Computed values

crystal; space group; case; theory; calculated smallest direct gap [eV]; experiment
cubic InP; #216; at 4 GPa; HSE06@PBE; 1.678; InP (F-43m) at ambient pressure: band gap 1.42 eV
sphalerite ZnTe; -; -1% equibiaxial strain in (001); DFT (LDA); 1.303; unstrained ZnTe (zinc blende, F-43m): band gap 2.25 eV
tetragonal ordered AlAs0.5Sb0.5; #115; +2.4% axial strain along [001] at fixed cross-section; GW (G0W0 from PBE); 1.288; -
SrWO4; I41/a; on the lattice of CaWO4; DFT (PBEsol); 4.324; -
cubic CsGeBr3; -; -; SCAN; 0.625; -
trigonal ordered Mg0.5Zn0.5O; #156; -; DFT (r2SCAN); 2.307; Mg0.5Zn0.5O (alloy, P63mc): band gap 4.5 eV (film)
cubic ZnSe; -; +1.5% equibiaxial strain in (001); r²SCAN+D3(BJ); 1.806; unstrained ZnSe (F-43m): band gap 2.8 eV (bulk)
trigonal GaAlBAs3; #156; -; HSE03; 0.787; -
B3 AlP; -; -2% equibiaxial strain in (001); GW (G0W0 from PBE); 4.231; unstrained AlP (zincblende, F-43m): smallest direct gap 3.62 eV (300 K, excitonic gap, photoluminescence)
orthorhombic ordered Si0.5Ge0.5; #51; -; r²SCAN+SOC; 0.760; -
zincblende CdSe; #216; -; r²SCANh; 1.642; band gap 1.7 eV (zincblende, 300 K)
cuprite Cu2O; -; at 15 GPa; GW (G0W0 from PBE); 0.770; Cu2O (Pn-3m) at ambient pressure: band gap 2.17 eV (0 K)
GaAlAs2; P3m1; at 8 GPa; hybrid DFT (HSE06); 2.050; -
rocksalt PbTe; #225; +1.5% equibiaxial strain in (001); GW (G0W0 from PBE); 1.099; unstrained PbTe (rocksalt, Fm-3m): smallest direct gap 0.32 eV (300 K)
zinc-blende GaAs; F-43m; -; PBE0@PBE; 1.919; band gap 1.35 eV (cubic)
trigonal CaGaGeH; #156; -; HSE06@PBE; 1.574; -